Calculated properties

## tetragonal SrO2 (space group I4/mmm, No. 139)
a calculation of effective masses (r2SCAN on HSE06's structure, without spin-orbit coupling) results
energy separation between the CBM and the opposite-spin conduction band edge: 0.00 eV
interband spacing to the next-higher band at the electron band edge: 1.15 eV
minimum VB1–VB2 splitting over states near the VBM: 0.00 eV
effective hole mass mh* along the direction of smallest mass: 1.44 mₑ
largest principal effective mass of holes: 4.98 mₑ
magnitude of the exchange splitting of the valence band edge: 0.00 eV

## Ba6La3Cu6Ta3O25 (space group Cmmm)
r2SCAN+U results
cell volume per atom: 13.3 Å³/atom

## CoIr6Al (space group P4/mmm)
r2SCAN results
maximum local moment m_max: 2.02 Bohr magnetons
net magnetization: 0.30 T
spin polarization ratio at the Fermi energy (absolute value): 3 %
E(lowest non-FM order) − E(FM): 15 meV per magnetic atom

## wurtzite MgS (space group P63mc)
r2SCAN results
mass per unit volume: 2.06 g/cm^3
energy above the convex hull of competing phases: 23 meV/atom
atomisation energy per atom: 3.99 eV atom⁻¹
lab value: MgS (Fm-3m): density 2.7 g/cm³, cohesive energy 4 eV per atom (from formation heats)

## monoclinic AlPoI (space group P21/c, No. 14)
r2SCAN+rVV10 results
cell volume per atom: 37.3 Å³/atom

## trigonal ScHf2Ge4VSe12 (space group P3, No. 143)
r2SCAN+rVV10 results
formation enthalpy: -0.90 eV atom⁻¹

## hexagonal TiPd3 (space group P63/mmc, No. 194)
LDA results
cell volume per atom: 14.1 Å³/atom
lab value: TiPd3 (Pm-3m): volume 13.94 Å³/atom (diffraction)

## triclinic CsZr2I5 (space group P-1, No. 2)
HSE06 results
calculated minimum direct band gap: 0.90 eV

## hexagonal Sr3AlP3 (space group P63/m, No. 176)
r2SCAN results
mass per unit volume: 3.02 g/cm^3
atomisation energy per atom: 3.93 eV atom⁻¹

## Ba2Pt3Ag6Cd8 (space group R-3m), (10-10) surface
r2SCAN results
specific surface energy: 0.81 J m⁻²

## TlCl2 (space group I41/a)
r2SCAN+rVV10 results
magnetic moment: 0.00 μB/atom

## hexagonal Be3TaN3 (space group P63/mmc, No. 194), (10-11) slab
r2SCAN results
specific surface energy: 2.19 J m⁻²